First-principles data

formula & symmetry & case & functional & remark & result & lab value \\
\hline
Ti$_3$S$_4$SeTe & P3m1, #156 & under 8 GPa & r2SCAN+D3(BJ) & - & unit cell dimension a 3.365 Å; c-axis lattice parameter 16.55 Å; mass per unit volume 4.895 g/cc; mean nearest-neighbour (NN) spacing 2.441 Å; minimum distance from S to its nearest neighbors 2.387 Å; distance from sulfur to the furthest atom in its first coordination sphere 2.399 Å & - \\
AsPO$_4$ & I4$_1$/a, #88 & under 6 GPa & PET-OMat-S (machine-learned potential) & - & V/N 9.9 A^3/atom & AsPO4 (Pnma) at ambient pressure: volume = 12.71 Å³/atom (diffraction) \\
CaSiP$_2$O$_8$ & C2/c, #15 & - & DFT (r2SCAN) & doubtful: it includes the strain energy of another functional's geometry & formation energy per atom -2.84 eV atom⁻¹ & - \\
TiRuAl5 & P4/mmm & -3% biaxial strain in the (001) plane & DFT (r2SCAN) & - & N(E) within ~0.2 eV of E$_F$ 0.342 states/eV per atom; E$_{strained}$ − E$_{unstrained}$ 21.23 meV atom⁻¹; mean in-plane stress σ$_∥$ (positive = tensile) -7.285 GPa & - \\
In$_9$AuNi$_5$ & P31m, #157 & - & DFT (PBEsol) & - & formation energy per atom -0.18 eV atom⁻¹ & - \\
Nb$_6$Ti$_7$Li$_2$O$_{30}$ & P3, #143 & -4.5% uniaxial strain parallel to [1$\bar{1}$00] & PET-OMat-S+D3(BJ) (machine-learned potential) & - & E$_{strained}$ − E$_{unstrained}$ 10.92 meV atom⁻¹; σ$_{uniaxial}$ (tensile > 0) -6.639 GPa & - \\
Y4Co4InGa & C2 & no spin & hybrid DFT (HSE06) & - & N(E) within ~0.2 eV of E$_F$ 0.462 states/eV per atom; total energy with respect to the ferromagnetically initialised solution 638.2 meV per Co atom & - \\
Ca$_3$AsBrCl$_2$ & P4/mmm, #123 & - & DFT (PBEsol) & - & hole conductivity effective mass (directional harmonic mean) 0.371 mₑ; isotropic shear modulus μ (Hill approximation) 26.10 GPa; isotropic Young's modulus in the Voigt–Reuss–Hill (VRH) scheme 64.34 GPa; elastic stiffness coefficient c$_{11}$ 93.66 GPa; elastic stiffness coefficient c$_{12}$ 11.37 GPa & - \\
Mn4Co2PbSi & P-4m2 & - & DFT (PBEsol) & doubtful & V/N 12.3 A^3/atom & - \\
Sn$_4$CuAuNi$_2$ & P$\bar{3}$m1, #164 & - & DFT (r2SCAN) & - & elastic stiffness coefficient c$_{33}$ 177.8 GPa; elastic stiffness coefficient c$_{44}$ 62.10 GPa; ν$_H$ 0.322; longitudinal sound velocity v$_l$ (polycrystalline) 4.198 km s⁻¹; transverse sound velocity v$_t$ of the polycrystalline aggregate 2.153 km s⁻¹; Debye temperature derived from elastic moduli 270.9 K & - \\
Hg$_3$BeSTe$_3$ & Amm2, #38 & - & hybrid DFT (HSE06) & - & formation energy per atom -0.29 eV atom⁻¹ & - \\
ReGdBa$_2$O$_6$ & Fm$\bar{3}$m, #225 & - & PBE+U & - & largest atomic spin magnetic moment 6.880 μ_B & - \\